Computed values

formula & space group & system & functional & remark & result & measured \\
\hline
half-Heusler LiZnP & - & - & SCAN & - & mean atomic volume 15.4 Å³/atom & volume 16.08 Å³/atom (diffraction) \\
Ti2SeS & Pmm2 & +3.6% biaxial strain in the (010) plane & DFT (LDA) & doubtful & average DOS within approximately ±0.2 eV of the Fermi level 0.187 states/eV per atom & - \\
Ac2ZnSn & Fm-3m & -1% biaxial strain in the (001) plane & DFT-PBEsol & without LO-TO splitting & highest optical phonon frequency at Γ 118 cm⁻¹ & - \\
GdFe$_{2}$CoGe$_{2}$ & P6/mmm, #191 & - & PBE+U & - & formation enthalpy -0.25 eV/atom & - \\